Simulation summary

As measured, Ca2AuN (Cmcm) has a volume of 19.89 Å³/atom (diffraction). With PBEsol, we obtain for rhombohedral Ca2AuN in R-3m, rhombohedral a V/N of 19.6 Å3/atom.

With PET-MAD-S 1.6 (machine-learned potential), we obtain for hexagonal ScZn2 in P6/mmm, hexagonal (remark: without LO-TO splitting) a highest phonon wavenumber at q = 0 (without LO–TO splitting) of 214 cm^-1.

Calculations on rhombohedral Ca2Rh3As in R-3m, rhombohedral (biaxially strained by +1% in the (0001) plane) with LDA yield a D(E) averaged from about 0.2 eV below to about 0.2 eV above EF of 0.544 states/eV per atom.

Experimentally, AlN (F-43m) has a smallest direct gap of 5.93 eV (film, spectroscopic ellipsometry). Calculations on cubic AlN in Fm-3m, cubic (biaxially strained by +0.5% in the (001) plane) with r2SCAN+D3(BJ) yield a computed lowest direct bandgap of 6.481 eV.

With r2SCAN+D3(BJ)-ATM, we obtain for La2GaSbTe6 in Cm (on the lattice of La2InSbTe6) a computed band gap Eg of 0.25 eV.

As measured, unstrained Cu3SbS4 (I-42m) has a volume of 19.55 Å³/atom (diffraction). Calculations on famatinite Cu3SbS4 in I-42m (+2.4% biaxial strain in the (100) plane) with optB88-vdW yield a V/N of 20.9 Å3/atom.

Calculations on tetragonal WCoIrRh in I-4m2, tetragonal with r²SCAN (remark: without LO-TO splitting) yield a highest phonon wavenumber at q = 0 (without LO–TO splitting) of 249 cm^-1.

Calculations on hexagonal ZrNiSi in P63mc, hexagonal with PBEsol yield a D(E) averaged from about 0.2 eV below to about 0.2 eV above EF of 0.262 states/eV per atom, a GH of 97.83 GPa, a Young's modulus E in the Hill approximation of 245.8 GPa, an elastic stiffness c11 of 300.1 GPa, an elastic stiffness c12 of 109.8 GPa and an elastic stiffness c13 of 115.9 GPa.

Experimentally, unstrained CrSiTe3 (R-3) has a saturation moment per atom of 0.56 μB (single crystal, 2 K, vibrating sample magnetometry). With r2SCAN+D3(BJ), we obtain for CrSiTe3 in R-3 (+2.4% uniaxial strain along [1-100], other dimensions held) a net magnetic moment μ of 0.60 μB per atom.

With HSE12, we obtain for cubic LaYGaAl in F-43m, cubic (remark: without LO-TO splitting) a highest phonon wavenumber at q = 0 (without LO–TO splitting) of 241 cm^-1.

Calculations on rhombohedral Zr2Pt2GeSi in R3m, rhombohedral with B3PW91 yield a computed lowest direct bandgap of 2.571 eV.

With r²SCAN, we obtain for V6AlGe in Amm2 a V/N of 13.5 Å3/atom.

With HLE16, we obtain for SnGeSi4 in I-4m2 an effective mass of electrons of 0.34 m0.

Experimentally, AlF3 (R-3c) has a formation enthalpy of -1505 kJ/mol (298 K). Calculations on alpha-AlF3 in R-3c with RPA@r2SCAN yield a ΔHf of -3.83 eV atom⁻¹.

Calculations on ZrNiGe half-Heusler (biaxially strained by -1.5% in the (001) plane) with LDA yield a V/N of 15.7 Å3/atom.

With r²SCAN, we obtain for monoclinic Pb2Sn2S3Te in Cm, monoclinic (remark: doubtful) a directional harmonic mean hole mass ⟨1/mh*⟩⁻¹ of 0.143 m0.